Computed values

DFT-PBEsol gives monoclinic YScNb₂O₈ (space group P2) (+1.5% (001) biaxial strain) a mean atomic volume of 11.8 A^3/atom.
revPBE predicts that alpha-MnS (under 6 GPa pressure) (remark: not the ground state) has a mean atomic volume of 15.8 A^3/atom. In experiments on MnS (Fm-3m) at ambient pressure, the volume is 17.82 Å³/atom (diffraction).
DFT-r2SCAN predicts that cubic Ba₄As₃ (space group I-43d) has a mean atomic volume of 35.5 A^3/atom.
DFT-PBEsol predicts that trigonal AgScOS (space group P3m1) has a mean atomic volume of 17.4 A^3/atom.
DFT-PBEsol predicts that orthorhombic BiPO₄ (space group Cmcm) (under 6 GPa pressure) has a cell length a of 6.878 Å, a b-axis length of 6.225 Å, a unit cell dimension c of 7.039 Å, a calculated density of 6.699 g/cm^3, an average nearest-neighbor distance of 1.676 Å and a shortest bond length from P to its first coordination sphere of 1.540 Å. Experimentally, BiPO4 (P21/m) at ambient pressure has a density of 6.323 g/cm³.
GFN1-xTB (tight binding) gives Ti4NbN5 (space group I4/m) (+3% biaxial strain in the (001) plane) a mean atomic volume of 8.9 A^3/atom.
DFT-PBEsol predicts that Suzuki phase Na₆MnCl₈ (ε_[110] = +3%, uniaxial) has a mean atomic volume of 23.4 A^3/atom. Experiment gives unstrained Na6MnCl8 (Fm-3m) a volume of 23.59 Å³/atom (diffraction).
PBE+D3(BJ) predicts that trigonal ordered LiGaS₀.₇₅Se₁.₂₅ (space group P3m1) (in the unit cell of In₄Ga₄S₃Se₅) has a calculated band gap of 0.00 eV.
DFT-PBEsol predicts that cubic ordered Sc₀.₂₅In₀.₇₅N (space group Pm-3m) has a mean atomic volume of 12.3 A^3/atom.
DFT-PBEsol predicts that tetragonal MgZn₂O₃ (space group I-4m2) (+1.2% (001) biaxial strain) has an out-of-plane strain normal to (001) of -1.927 %.
DFT (LDA) predicts that orthorhombic WTiO₄ (space group Cmmm) (ε_[100] = +1.2%, uniaxial) has a mean atomic volume of 10.6 A^3/atom.
DFT-PBE gives CsTlI2 (space group P-3m1) a calculated density of 4.675 g/cm^3, an average nearest-neighbor distance of 3.685 Å, a cell length a of 5.185 Å, a unit cell dimension c of 9.019 Å and an average distance from the I site to its 6 nearest neighbors of 3.752 Å.